Simulation summary

formula  space group  case  experiment  functional  remark  result
Cu2CoI4  Fmm2  biaxially strained by +2.25% in the (001) plane, cell otherwise fixed  -  DFT-PBEsol  -  largest spin moment on one atom 2.115 μB; median energy of the optical transitions 1.762 eV; energy relative to the unstrained cell 4.270 meV/atom; mean in-plane stress, positive in tension 1.056 GPa
Cd6S2SeTe3  Cm  -2% (001) biaxial strain  -  DFT-PBEsol  doubtful: the gap is so narrow that the bands may be inverted  hole mass (harmonic mean over directions) 0.109 m_e
SrCuAs  P63/mmc  -  -  r2SCAN+rVV10  doubtful: the gap is so narrow that the bands may be crossed or inverted  calculated band gap 0.08 eV
TiS2  -  2D form  -  r2SCAN+SOC  -  electron affinity 5.75 eV
Y2SO6  I-42m  -  -  hybrid DFT (HSE06)  -  calculated smallest direct gap 7.255 eV
Ca2IrZnC  P4/mmm  -  -  PET-OMat-S (machine-learned potential)  -  formation energy -0.29 eV/atom
columbite-type SnO2  -  -4.5% (100) biaxial strain  SnO2 (Pbcn): band gap 3.74 eV (film, optical transmission)  hybrid DFT (HSE06)  -  calculated smallest direct gap 3.312 eV; hole mass (harmonic mean over directions) 1.520 m_e; median energy of the optical transitions 11.35 eV
double perovskite Sr2AlTaO6  Fm-3m  +1.5% biaxial strain in the (110) plane, other dimensions held  -  vdW-DF3-opt2  -  mean electron effective mass 0.86 m_e